DFT results

- Be15V6Mn8 [Fm-3m]: GGA-PBE average volume per atom 10 Å³ per atom
- CdHgZnSe3 [Imm2]: MACE-MPA-0 (machine-learned potential) enthalpy of formation -0.5 eV/atom
- hexagonal ZnS, +2% biaxial strain in the (10-10) plane: HSE06@PBE computed band gap 3.0 eV; vs measured: unstrained ZnS (2H, P63mc): band gap 3.91 eV (2 K, gap at Gamma)
- ordered TiTa0.5Nb0.5Si4 [Cm], +1% uniaxial strain along [001], other dimensions held: optB88-vdW computed band gap 0.0 eV
- ZnO, +3% biaxial strain in the (0001) plane: GGA-PBEsol (remark: without LO-TO splitting) top zone-centre optical mode 505 cm-1; vs measured: ZnO (P63mc): highest zone-centre phonon 552 cm⁻¹ (the silent B1 mode, at 10 K, by inelastic neutron scattering, on a single crystal)
- Zr2TiNbC2Si2 [Pmm2], -0.8% biaxial strain in the (010) plane: MACE-MPA-0 (machine-learned potential) average volume per atom 15 Å³ per atom
- VPdGe [P4/nmm]: rSCAN DOS near E_F (about ±0.2 eV) 0.915 states/eV per atom
- ordered Sb2Se0.5Te2.5 [R-3m]: DFT-LDA computed band gap 0.0 eV